Simulation summary

Crystal  Symmetry  Case  Theory  Remark  Result  lab value
orthorhombic MnFe2Pd4Ni5  Pmm2  -  DFT (PBEsol)  -  cell parameter a 3.683 angstrom; b 3.690 angstrom; c 10.84 angstrom; mass per unit volume 9.988 g cm⁻³; average nearest-neighbor distance ⟨dNN⟩ 2.523 angstrom  -
NaI  Fm-3m  +2.4% biaxial strain in the (110) plane  DFT (PBEsol)  -  V/N 34 Å³/atom  unstrained NaI (Fm-3m): volume = 33.90 Å³/atom (diffraction)
Al3P2As  P3m1  -  DFT (PBEsol)  without LO-TO splitting  ω_max(Γ) 434 cm^-1  -
orthorhombic BaGe (barium monogermanide)  Cmcm  -  rSCAN  doubtful: it includes the strain energy of another functional's geometry  formation energy per atom -0.7 eV atom⁻¹  -
Sr2ScTaO6  C2/c  +1.5% biaxial strain in the (001) plane  DFT (PBEsol)  without LO-TO splitting  ω_max(Γ) 810 cm^-1  -
monoclinic IrPdGeSi  Pm  -  rev-vdW-DF2  doubtful: it includes the strain energy of another functional's geometry  formation energy per atom -0.5 eV atom⁻¹  -
Ag2Co3  R-3m  -  DFT (PBEsol)  -  mass per unit volume 10.01 g cm⁻³; average nearest-neighbor distance ⟨dNN⟩ 2.504 angstrom; cell parameter a 2.646 angstrom; c 32.22 angstrom; mean Co-site bond distance (CN = 12) 2.581 angstrom  -
4H-silicon carbide  -  +0.75% biaxial strain in the (0001) plane  DFT (PBE)  without LO-TO splitting  ω_max(Γ) 887 cm^-1  unstrained SiC (3-layer polytype, F-43m): highest zone-centre phonon = 795 cm⁻¹ (Raman)
cubic WIr  Pm-3m  on the lattice of WAg  DFT (PBE)  -  theoretical bandgap 0.0 eV  -
tetragonal Ba2YTaO6 (barium yttrium tantalate)  P4/mmm  on the lattice of Ba2YBiO6  TPSS  -  theoretical min. direct gap 2.977 eV  unstrained Ba2YTaO6 (Fm-3m): band gap = 4.6 eV (powder, diffuse reflectance)
tetragonal RbCuVN2  P-4m2  -  DFT (PBE)  -  cell parameter a 3.560 angstrom; c 6.517 angstrom; mass per unit volume 4.585 g cm⁻³; average nearest-neighbor distance ⟨dNN⟩ 2.190 angstrom  -
NaLaTi2O6  Pmm2  at 2.5 GPa  DFT (PBE)  doubtful  mh* (harmonic average over directions) 1.401 m₀  -
zinc-blende SiSn  -  -  r2SCAN meta-GGA  -  mass per unit volume 4.479 g cm⁻³; average nearest-neighbor distance ⟨dNN⟩ 2.605 angstrom; cell parameter a 6.016 angstrom; closest interatomic contact involving tin 2.605 angstrom  -
orthorhombic Pt3Cu  Pmmm  +2.4% uniaxial strain along [001]  DFT (PBE)  -  distance from platinum to the furthest atom in its first coordination sphere 2.898 angstrom  -
rhombohedral TlBiSe2 (thallium bismuth selenide)  R-3m  -  vdW-DF-cx  -  formation energy per atom -0.5 eV atom⁻¹  -
cubic Pb4Te3Se  Pm-3m  +2% uniaxial strain along [110]  GFN1-xTB (tight binding)  -  V/N 29 Å³/atom  -